Calculated properties

alpha-BeI2, B on the Be site (BBe), with 10% boron by HSE06 → calculated widest gap in the density of states around EF 2.586 eV, calculated energy separation between the highest filled and lowest empty states 1.073 eV, largest local magnetic moment (spin contribution) 0.272 μB
AlN (aluminum nitride), Ge on the Al site (GeAl) in a sheet, 1 out of 16 by LDA (remark: doubtful: the moment doesn't fit the electron count, so bands are partly filled on this k-mesh) → calculated widest gap in the density of states around EF 2.857 eV, calculated energy separation between the highest filled and lowest empty states 0.000 eV
ScInAl2O6 (scandium indium aluminum oxide) (R3, rhombohedral) by HSE06 → calculated widest gap in the density of states around EF 5.224 eV, calculated energy separation between the highest filled and lowest empty states 5.224 eV
Hf3ZrS6Se2 (Cm), I substituting for S (site 5 of 6), 1 in 12 by PBE → calculated widest gap in the density of states around EF 0.497 eV, calculated energy separation between the highest filled and lowest empty states 0.000 eV
SiGe (P3m1, trigonal), neutral Ge antisite on the Si site (GeSi) (site 1 of 4), 32-atom host supercell by rVV10 → calculated widest gap in the density of states around EF 0.319 eV, calculated energy separation between the highest filled and lowest empty states 0.319 eV [experimental value: Si0.5Ge0.5 (alloy, amorphous): optical gap = 1.45 eV (film, hydrogenated a-Si,Ge:H, about 50 at.% Ge, glow discharge, Tauc plot)]
CuBS2 (I-42d), under +0.5% of biaxial strain in the (001) plane (on the ordered crystal's own axes) by PBE+D4 → calculated widest gap in the density of states around EF 1.685 eV, calculated energy separation between the highest filled and lowest empty states 1.685 eV [experimental value: CuBS2 (I-42d): optical gap = 3.61 eV (at an unstated temperature, by diffuse reflectance, on a powder)]
phenacite-type Ge3N4 by HSE03 → calculated widest gap in the density of states around EF 3.249 eV, calculated energy separation between the highest filled and lowest empty states 3.249 eV
LaAlO3 (lanthanum aluminum oxide) (I4/mcm, tetragonal), neutral O vacancy defect (VO) (site 1 of 2), 40-atom host supercell by PBE → calculated widest gap in the density of states around EF 2.214 eV, calculated energy separation between the highest filled and lowest empty states 1.275 eV [experimental value: undoped LaAlO3 (perovskite, R-3c): band gap = 5.6 eV]